First-principles data

| formula | space group | system | method | remark | result | lab value |
|---|---|---|---|---|---|---|
| Cu2InBS4 | I-4 | - | r2SCAN, without spin-orbit coupling, averaged at 300 K, over all directions | - | average hole effective mass 1.40 m0 | - |
| Pd2S | Pnma | - | r²SCAN | - | total magnetic moment per atom 0.00 μ_B/atom | - |
| Co4Al5Si | P3m1 | - | r²SCAN | the magnetic order is undecided | total magnetic moment per atom 0.11 μ_B/atom | - |
| (001) CoNi3Ge4 surface | P2_1/m | spin polarization neglected | RPBE | - | WF 4.27 eV | - |
| β-MgMoO4 | - | - | derived from the study of a defect (r2SCAN, against HSE06's band edges), and from the study of self-trapping (r2SCAN, with the carrier's self-interaction removed) | - | energy cost of replacing a hole with a proton -1.41 eV | - |
| (111) Zn3As2O6 surface | Pbam | - | r²SCAN | - | surface energy γ 0.66 J m-2 | - |
| NaMg3Ga8 | P3m1 | - | r²SCAN | - | V/N 18.7 Å³ per atom | - |
| (10-14) Pt9Ag17As surface | R3m | - | GGA-PBEsol | - | surface energy γ 1.37 J m-2 | - |
| wurtzite InN | P6_3mc | - | r²SCAN | - | theoretical direct gap E_g^dir 0.07 eV | band gap 0.69 eV |
| (110) LiCuMnO4 surface | Imma | - | r²SCAN | - | ΔE_ads of undissociated NH3 at the r²SCAN level -1.17 eV | - |
| ScMoSi | Pnma | (101) surface | r²SCAN | - | WF 3.64 eV | - |
| (100) MnCo surface | P4/mmm | - | r²SCAN | - | surface energy γ 2.53 J m-2 | - |
| MgCu3 | Pmmn | - | r²SCAN | - | crystal density 6.87 g/cm³; decomposition energy ΔE_d (compound minus competing phases) 56 meV atom⁻¹; cohesive energy (E_coh) 3.39 eV atom⁻¹; N(E_F) 0.27 per eV per atom | - |
| Ba8Ca8La8Bi7NbO48 | C2/m | - | r2SCANh | - | heat of formation -2.70 eV atom⁻¹ | - |
| ordered In2Te0.75Se4S0.25 | I4/m | - | r2SCAN+rVV10 | - | total magnetic moment per atom 0.00 μ_B/atom | - |
| MgB4 | Pnma | - | HSE06 with spin-orbit coupling where it matters, at 300 K | - | m*_DOS,h (HSE06) 0.38 m0 | - |
| BaSi2O2N2 | Pbcn | - | HSE | - | theoretical direct gap E_g^dir 4.46 eV; theoretical E_g (with SOC) 4.47 eV | BaSi2O2N2 (phase not stated): band gap 6.6 eV |
| chalcopyrite CuGaS2 | - | - | r2SCAN, without spin-orbit coupling, over all directions | - | CBM effective mass 0.19 m0 | electron mass 0.13 m_e (phase-shift-difference) |
| Ag | Fm-3m | - | r²SCAN | - | bulk modulus 103 GPa | bulk modulus 103 GPa (fcc, isothermal) |
| LuVO4 | C2/m | - | HSE | - | theoretical band gap E_g 4.82 eV | LuVO4 (I41/amd): band gap 3.79 eV (normal-incidence reflectance maximum) |
| ZnSn2O5 | Cmcm | - | r2SCANh | - | theoretical direct gap E_g^dir 2.81 eV; theoretical E_g (with SOC) 2.59 eV; crystal density 6.15 g/cm³; decomposition energy ΔE_d (compound minus competing phases) 87 meV atom⁻¹ | - |
| (010) Cu2ZnSiTe3S surface | Cm | - | r²SCAN | on (010), next to Cu, Te and Zn | r2SCAN final-state (FS) energy of H2 split into neighbouring adsorbates 0.39 eV | - |
| Zn8CrTi7N16 | P1 | - | r²SCAN | - | crystal density 4.95 g/cm³; decomposition energy ΔE_d (compound minus competing phases) 16 meV atom⁻¹; cohesive energy (E_coh) 4.87 eV atom⁻¹ | - |
| Ga4ZrO8 | C2/m | - | HSE | - | total magnetic moment per atom 0.00 μ_B/atom | - |